{"compound": "copper(I) sulfide", "space_group": "Pn-3m", "method": "HSEsol", "calculated direct gap Eg,dir [eV]": 2.623, "measured": "Cu2S (monoclinic low chalcocite, P21/c): smallest direct gap 1.47 eV (nanostructure, film, UV-visible reflectance)"}
{"compound": "ZrSiC2", "space_group": "R3m", "system": "biaxially strained by +4.5% in the (0001) plane", "method": "GLLB-SC", "calculated direct gap Eg,dir [eV]": 2.436}
{"compound": "ZrS2", "system": "sheet, +1.5% uniaxial strain along a shortest lattice vector, other dimensions held", "method": "PBE0@PBE", "calculated direct gap Eg,dir [eV]": 3.462}
{"compound": "ordered In0.5Ga0.5S", "system": "freestanding sheet", "method": "r²SCAN+D3(BJ)", "calculated direct gap Eg,dir [eV]": 2.554}
{"compound": "ordered In0.5Al0.5N", "space_group": "Pna21", "method": "HSE06@PBE", "calculated direct gap Eg,dir [eV]": 2.579, "measured": "In0.5Al0.5N (alloy, wurtzite, P63mc): optical gap 2.56 eV (film, sputtered on sapphire, degenerate n-type 10^20-10^21 cm-3, Burstein-Moss shifted)"}
{"compound": "ordered W0.25Mo0.75S2", "space_group": "Pmm2", "system": "biaxially strained by -0.75% in the (010) plane", "method": "r²SCAN+D3(BJ)", "calculated direct gap Eg,dir [eV]": 1.629}
{"compound": "LaPbAlTiO6", "space_group": "F-43m", "system": "+1% uniaxial strain along [001]", "method": "HSEsol", "calculated direct gap Eg,dir [eV]": 4.244}
{"compound": "cadmium chloride", "space_group": "R-3m", "method": "optB88-vdW", "calculated direct gap Eg,dir [eV]": 3.362, "measured": "band gap 6.4 eV (single crystal, near-normal-incidence reflectance)"}
{"compound": "WAs2O7", "space_group": "P21/c", "system": "biaxially strained by +0.8% in the (010) plane", "method": "DFT (LDA)", "calculated direct gap Eg,dir [eV]": 2.709}
{"compound": "Na3AsP2H18", "space_group": "P-3m1", "system": "biaxially strained by -0.75% in the (10-10) plane", "method": "hybrid DFT (HSE06)", "calculated direct gap Eg,dir [eV]": 1.555}
{"compound": "lanthanum copper oxyselenide", "space_group": "P4/nmm", "method": "DFT (LDA)", "calculated direct gap Eg,dir [eV]": 1.377, "measured": "band gap 2.8 eV (powder, diffuse reflectance absorption edge)"}
{"compound": "RuGa3", "space_group": "P42/mnm", "method": "DFT (r2SCAN)", "calculated direct gap Eg,dir [eV]": 0.914}
{"compound": "γ-InSe", "space_group": "R3m", "system": "+0.75% uniaxial strain along [11-20]", "method": "DFT (LDA)", "remark": "doubtful: the gap is so narrow that the bands may be crossed or inverted", "calculated direct gap Eg,dir [eV]": 0.081, "measured": "unstrained InSe (rhombohedral, R3m): smallest direct gap 1.35 eV"}
{"compound": "WSSe", "system": "sheet", "method": "DFT (r2SCAN)", "calculated direct gap Eg,dir [eV]": 1.797}
{"compound": "PbTi2SnO6", "space_group": "P4/mmm", "method": "hybrid DFT (HSE06)", "calculated direct gap Eg,dir [eV]": 2.258}
{"compound": "rutile tin dioxide", "system": "biaxially strained by +2.4% in the (110) plane", "method": "HSEsol", "calculated direct gap Eg,dir [eV]": 2.159, "measured": "unstrained SnO2 (P42/mnm): band gap 3.6 eV (300 K, optical)"}
{"compound": "8H-zinc sulfide", "method": "HSE06@PBE", "calculated direct gap Eg,dir [eV]": 3.415, "measured": "band gap 3.83 eV (8H)"}
{"compound": "rubidium hexachloroplatinate", "space_group": "Fm-3m", "system": "fixed K2PtCl6 cell", "method": "HSE06@PBE", "calculated direct gap Eg,dir [eV]": 3.134}
{"compound": "ilmenite AgSbO3", "space_group": "R-3", "method": "DFT (r2SCAN)", "calculated direct gap Eg,dir [eV]": 0.380, "measured": "AgSbO3 (Fd-3m): band gap 2.3 eV (powder, spectroscopic ellipsometry)"}
{"compound": "MgCdSTe", "space_group": "P3m1", "system": "+3% biaxial strain in the (0001) plane", "method": "GW (G₀W₀@PBE)", "calculated direct gap Eg,dir [eV]": 1.590}
{"compound": "LaYLuScO6", "space_group": "R3", "method": "LDA (VWN)", "calculated direct gap Eg,dir [eV]": 3.810}
{"compound": "zinc telluride", "method": "GW (G₀W₀@PBEsol)", "calculated direct gap Eg,dir [eV]": 2.235, "measured": "band gap 2.3 eV (zincblende)"}
{"compound": "ordered Hf0.25Zr0.5Ti0.25S2", "space_group": "P-4m2", "method": "PBE0", "calculated direct gap Eg,dir [eV]": 1.883}
{"compound": "niobium pentoxide", "space_group": "Cmmm", "system": "uniaxial [100] strain of -2.4%", "method": "DFT-PBE", "calculated direct gap Eg,dir [eV]": 2.331, "measured": "unstrained Nb2O5 (orthorhombic, Pbam): band gap 3.5 eV"}